Experimentally, Y3TaO7 (C2221) has a volume of 13.17 Å³/atom (diffraction). Y3TaO7 (C2221, no. 20) was studied in HSE06, where its volume per atom equals 13 Å³/atom.

TiTe5 (Cmcm, no. 63) (orbitals: Te Ti) was studied in r2SCAN+D4, where its Te s contribution to the DOS at the Fermi level of the freestanding layer equals 4 %, its relative Te p orbital weight at the Fermi energy of a free-standing single layer equals 76 %, its Ti s contribution to the DOS at the Fermi level of the freestanding layer equals 0.00 % and its Ti d contribution to the monolayer DOS at the Fermi level equals 16 %.

Measurements on TaB (Cmcm) find a work function of 2.9 eV. the (150) CrB-type TaB surface was studied in r2SCAN+rVV10, where its work function equals 4.7 eV.

Ag8Sn3RuTe4S8 (Fmm2, no. 42) was studied in r2SCAN+rVV10, where its volume per atom equals 26 Å³/atom.

Within r²SCAN, the (010) Mg2ZrO4 surface (Pbam, no. 55) is found to have a depth of the conduction band minimum below the vacuum level in semilocal DFT of 2.20 eV and an ionization energy (IE) calculated with a semilocal XC functional of 6.58 eV.

Within PBEsol, the (310) Ti5N2 surface (C2/c, no. 15) is found to have a specific surface energy of 2.5 J/m2.

Within r²SCAN, the (100) surface of Li2Mn4N3 (P21/c) is found to have a H2O adsorption energy ΔE_ads in the molecular state from r2SCAN of -0.98 eV.

Ta4Nb2C5 (C2/m, no. 12) was studied in r²SCAN, where its E_f equals -0.7 eV per atom.

KBi2CuS4 (Cmc21, no. 36) was studied in r2SCAN+rVV10, where its K0 equals 39 GPa.

RhGeTe (Pbca, no. 61) was studied in r2SCAN+rVV10, where its calculated electronic band gap equals 0.4 eV.

Experimentally, Ca3Al2O6 (cubic, Pa-3) has a density of 3.038 g/cm³ (298 K). Within r²SCAN, Ca3Al2O6 (P1, no. 1) is found to have a density of 2.73 g/cm^3, an energy relative to competing phases of 122 meV per atom and an atomisation energy per atom of 5.94 eV per atom.

Measurements on Y2O3 (Ia-3) find a density of 5.01 g/cm³ (298 K) and a cohesive energy of 7.21 eV per atom (with the zero-point motion left in, extrapolated to 0 K, from enthalpies of formation and atomisation). Y2O3 (R-3, no. 148) was studied in r²SCAN, where its density equals 5.00 g/cm^3, its energy relative to competing phases equals 29 meV per atom and its atomisation energy per atom equals 7.19 eV per atom.